{"formula": "Cu2MnSn", "sg": "Cmcm", "case": "-2.25% equibiaxial strain in (100)", "measured": "unstrained Cu2MnSn (Fm-3m): saturation moment per atom 1.02 μB", "xc": "r2SCAN", "net spin moment [μB/atom]": 0.98}
{"formula": "Sr2ZrTiO6", "sg": "I4/m", "case": "+1.5% equibiaxial strain in (001)", "xc": "PBE", "out-of-plane strain ε⊥ for the (001) orientation [%]": -0.890}
{"formula": "TaTiAl2", "sg": "I4/mmm", "xc": "PBE", "electronic density of states near the Fermi level (within about 0.2 eV) [states/eV per atom]": 0.636, "Fermi-surface average of vF [10⁵ m/s]": 3.863}
{"formula": "NaVSe2", "sg": "R-3m", "xc": "optB86b-vdW", "net spin moment [μB/atom]": 0.50}
{"formula": "MnP-type FeAs", "case": "+2.4% equibiaxial strain in (010)", "xc": "PBE", "net spin moment [μB/atom]": 0.00}
{"formula": "B4P2AsSb", "sg": "Pmm2", "xc": "PBEsol", "electron effective mass [m_e]": 0.30}
{"formula": "WNbO4", "sg": "Cmmm", "xc": "PBE", "heat of formation [eV/atom]": -2.19}
{"formula": "Cs2RbBiF6", "sg": "Fm-3m", "case": "-0.8% equibiaxial strain in (001)", "measured": "unstrained Cs2RbBiF6 (Fm-3m): volume 22.96 Å³/atom (diffraction)", "xc": "PBE", "average volume per atom [Å³ per atom]": 24.5}
{"formula": "NiPbS2", "sg": "P-3m1", "xc": "RPBE", "electronic density of states near the Fermi level (within about 0.2 eV) [states/eV per atom]": 0.564, "Fermi-surface average of vF [10⁵ m/s]": 4.436}
{"formula": "CdHgBr4", "sg": "P-4m2", "case": "-0.75% biaxial strain in the (001) plane", "xc": "PET-MAD-S 1.6+D3(BJ) (machine-learned potential)", "E(ε) − E(0) [meV/atom]": 0.282, "direction-averaged in-plane stress σip (positive for tension) [GPa]": -0.183}
{"formula": "ordered Sc0.5Al0.5N", "sg": "P3m1", "xc": "PET-OMAD-S (machine-learned potential)", "remark": "without LO-TO splitting", "highest optical phonon frequency at Γ [cm⁻¹]": 666}
{"formula": "Ce2Li3Ag", "sg": "R-3m", "xc": "WC", "net spin moment [μB/atom]": 0.37}
{"formula": "La2ScAlO6", "sg": "C2/m", "case": "-1.5% biaxial strain in the (100) plane", "xc": "r2SCAN", "length of lattice vector a [Å]": 9.599, "lattice parameter b [Å]": 5.445, "c-axis length [Å]": 5.494, "ρ [g cm⁻³]": 6.237, "mean nearest-neighbour (NN) spacing [Å]": 2.008, "shortest La nearest-neighbour distance [Å]": 2.374}
{"formula": "CaF2-type CoSi2", "case": "-2% equibiaxial strain in (001)", "xc": "PBE", "electronic density of states near the Fermi level (within about 0.2 eV) [states/eV per atom]": 0.338, "Fermi-surface average of vF [10⁵ m/s]": 7.460}
{"formula": "w-AlN", "case": "external pressure of 3 GPa", "measured": "AlN (hexagonal, P63mc) at ambient pressure: band gap 6.0 eV", "xc": "PW91", "calculated energy band gap [eV]": 4.22}
{"formula": "stannite Cu2FeSnS4", "xc": "PBE", "electronic density of states near the Fermi level (within about 0.2 eV) [states/eV per atom]": 0.343, "spin polarization near the Fermi level [%]": -59.90, "largest local spin magnetic moment μ_spin [μB]": 3.116}
{"formula": "Cr4MoCAs4", "sg": "P3m1", "xc": "PET-OMat-S (machine-learned potential)", "elastic modulus C44 [GPa]": 144.9, "Poisson's ratio (Voigt–Reuss–Hill average)": 0.254, "longitudinal sound speed in the polycrystalline material [km/s]": 6.169, "polycrystalline transverse sound velocity [km/s]": 3.543, "Debye temperature from elastic constants [K]": 495.3}
{"formula": "VSn2", "sg": "P6422", "case": "uniaxially strained by +2.4% along [0001]", "xc": "PET-OMat-S (machine-learned potential)", "E(ε) − E(0) [meV/atom]": 4.397, "axial stress under uniaxial loading (tensile positive) [GPa]": 3.026}
{"formula": "Co4InGe3", "sg": "R3", "xc": "MACE-MPA-0 (machine-learned potential)", "frequency of the lowest Γ-point optical mode (negative values denote imaginary frequencies) [cm⁻¹]": 105.8}
{"formula": "ZrCo6Ge3Si3", "sg": "P-6m2", "xc": "PBEsol", "heat of formation [eV/atom]": -0.52}
{"formula": "GaAlO3", "sg": "R3", "measured": "GaAlO3 (alloy, R-3c): band gap 6.45 eV (film, XPS energy-loss onset)", "xc": "HSE06@PBE", "calculated energy band gap [eV]": 5.31}
{"formula": "Sn2HgSeTe2", "sg": "P-3m1", "xc": "PET-OMAD-S (machine-learned potential)", "frequency of the lowest Γ-point optical mode (negative values denote imaginary frequencies) [cm⁻¹]": 55.77}
{"formula": "VBC", "sg": "P-6m2", "xc": "PET-OMat-S (machine-learned potential)", "frequency of the lowest Γ-point optical mode (negative values denote imaginary frequencies) [cm⁻¹]": 232.1}
{"formula": "Al2AsSb", "sg": "P-4m2", "xc": "LDA", "heat of formation [eV/atom]": -0.32}